Calculations on lithium beryllium aluminum oxide (LiBeAlO₃) (P6₃mc) with r²SCAN yield a volumetric mass density of 3.29 g/cm³, an energy relative to competing phases of 26 meV atom⁻¹ and an atomisation energy per atom of 5.86 eV per atom. Calculations on potassium lead oxide (K₂PbO₃) (Cmc2₁) with DD-r2SCANH with spin-orbit coupling yield an excess of the smallest direct bandgap over the fundamental bandgap at the DD-r2SCANH level of 0.01 eV. With r²SCAN, we obtain for chromium vanadium oxide (CrV₂O₇) (C2) a maximum on-site magnetic moment of 1.61 Bohr magnetons, a μ_0M of 0.18 T, a modulus of the electron spin polarization P(E_F) of 100 % and a lowest energy among non-FM spin configurations, referenced to FM of 10 meV per magnetic atom. Calculations on Zr₂NbTl intermetallic (Fm3̄m) with PBE yield a heat of formation of 0.06 eV per atom. Calculations on Pd₃Au₂ intermetallic (C2/m) with r2SCAN+rVV10 yield a mean atomic volume of 15.7 Å³/atom. Calculations on gadolinium cobalt germanide (GdCoGe₃) (I4mm) with r²SCAN yield a heat of formation of -0.48 eV per atom. With r²SCAN, we obtain for lithium lanthanum titanium oxide (LiLaTiO₄) (Ama2) an ε_∞ (r2SCAN) of 3.92. Calculations on LiTiBO4 (I-4) with r²SCAN yield a heat of formation of -2.81 eV per atom. Calculations on sodium manganese bromide (NaMnBr₄) (Fdd2) with r2SCAN+U yield a maximum on-site magnetic moment of 4.01 Bohr magnetons, a μ_0M of 0.27 T and a lowest energy among non-FM spin configurations, referenced to FM of 10 meV per magnetic atom. With r2SCAN+rVV10, we obtain for BaSbO₅H₃ (P1) a bulk modulus K of 77 GPa. Experimentally, YVO3 (Pnma) has a band gap of 1.5 eV (orthorhombic perovskite, G-type spin and C-type orbital order, single crystal, 10 K, reflectivity with Kramers-Kronig analysis). With PBE, we obtain for YVO3 (Pnma) a computed electronic band gap of 0.00 eV. With HSE06, we obtain for potassium barium bismuth fluoride (KBaBiF₆) (P3) a heat of formation of -3.10 eV per atom. Calculations on SrFe2O4 (C2/m) with r²SCAN yield a volumetric mass density of 4.34 g/cm³ and an atomisation energy per atom of 5.36 eV per atom. Calculations on FeCrO2(OH)2 (P21) with r2SCAN+U yield a heat of formation of -1.70 eV per atom. Calculations on La2PdCuGe6 (P4mm) with r²SCAN yield a net magnetic moment μ of 0.00 μ_B/atom. With r2SCAN+rVV10, we obtain for calcium chromium ruthenium oxide (Ca₂CrRuO₆) (P2₁/c) a heat of formation of -2.49 eV per atom. Calculations on quadruple perovskite CaCu3Mn4O12 (Im-3) with r2SCAN+U yield a volumetric mass density of 5.72 g/cm³ and an energy relative to competing phases of -3 meV atom⁻¹. Calculations on Mg(ClO₄)₂·2H₂O (C2/m) with r2SCAN+rVV10 yield a mean atomic volume of 10.7 Å³/atom. Calculations on potassium vanadium oxide (KVO₂) (I4̄2d) with r2SCAN+U yield a volumetric mass density of 3.23 g/cm³ and an energy relative to competing phases of 82 meV atom⁻¹. With HSE06, we obtain for Sc₂Li₄P₃Cl (P3̄m1) a computed electronic band gap of 0.41 eV. With r2SCAN+U, we obtain for niobium vanadium fluoride (NbVF₆) (P1̄) a net magnetic moment μ of 0.50 μ_B/atom. Calculations on barium calcium selenide (Ba₃CaSe₄) (P3̄m1) with r²SCAN yield a heat of formation of -2.28 eV per atom. Calculations on BeBN (Cmcm) with r²SCAN yield a volumetric mass density of 2.26 g/cm³, an energy relative to competing phases of 287 meV atom⁻¹, an atomisation energy per atom of 5.62 eV per atom and a N(E_F) of 0.12 per eV per atom. With HSE06, we obtain for cubic BaSO₄ a computed electronic band gap of 6.14 eV.